Calculated properties

* Al grown at 146 K and 0.5 ML/s on Al(100) under a strain of +2%: PBE barriers and bonds in kinetic Monte Carlo log10 of the island density in cm⁻² 12.73, exposed seed area fraction after 1 ML of deposition 2.60 %
* LaPt$_3$ (space group Pm$\bar{3}$m, cubic): r2SCAN average volume per atom 19 A^3/atom; vs expt.: volume 16.91 Å³/atom (diffraction)
* CsCl-type nickel monoaluminide: PBEsol formation energy per atom -0.7 eV/atom; vs expt.: formation enthalpy -120 kJ/mol, or -0.61 eV/atom (B2)
* SrSeO$_3$ (strontium selenite) (space group P2$_1$/m, monoclinic): HSE06 calculated E$_{gap}$ 5.0 eV